When scheelite-type scandium vanadate (space group I4₁/a) is calculated with r2SCAN meta-GGA, the calculated minimum direct band gap is 2.77 eV. Measurements on ScVO4 (I41/amd) find an optical gap of 3.49 eV (77 K, lowest band of the luminescence excitation spectrum). When Cu1 S3 Sb1 (space group Pnma) is calculated with HSE06 hybrid DFT, the magnetic moment per atom is 0.0 Bohr magnetons per atom. When the (11-20) face of diiron silicide (Fe₂Si) (space group P-3m1) (slab: large) is calculated with r2SCAN meta-GGA, the N adsorption energy (r2SCAN) is -0.49 eV, the O adsorption energy (r2SCAN) is -0.46 eV and the r2SCAN adsorption energy of N relative to that of O is -0.033 eV. We ran r2SCAN meta-GGA on Bi1 Na3 O4 (space group P2/c) and found that its ρ is 5.51 g/cm³, its energy relative to competing phases is -73 meV per atom and its cohesive energy is 3.63 eV/atom.